β-tetrathiafulvalene (C6H4S4), under 1.5 GPa | HSE06+D3 | longest distance from S to its first shell of neighbours: 1.744 Å | change in volume: -11.14 %
LaWO4 in C2/c, No. 15, -1% (010) biaxial strain | r²SCAN | volume: 13.5 Å³ per atom
PbGeBr4 in P2/m, No. 10 | r²SCAN+rVV10+SOC | computed band gap: 2.25 eV
SnTe2 in P63mc, No. 186, uniaxial strain ε = -1.5% along [0001] | rev-vdW-DF2 | volume: 31.3 Å³ per atom
Mg2CoSn in P63/mmc, No. 194 | LDA | density of states within about 0.2 eV of the Fermi level: 0.566 states/eV per atom
K2FeFCl4 in P4/mmm | SevenNet-0 (machine-learned potential) (remark: not the ground state) | lowest optical phonon at the zone centre (negative if imaginary): 67.55 cm⁻¹
SbOBr in P4/nmm, No. 129, (001) biaxial strain, ε_∥ = +4.5%, ε_⊥ = 0 | HSE12 | computed band gap: 2.38 eV
C6H3F3 in C2/c, No. 15, under 3 GPa | r²SCAN+D3(BJ) | volume: 9.1 Å³ per atom [observed: C6H3F3 (C2/c) at ambient pressure: volume 11.65 Å³/atom (233 K, diffraction)]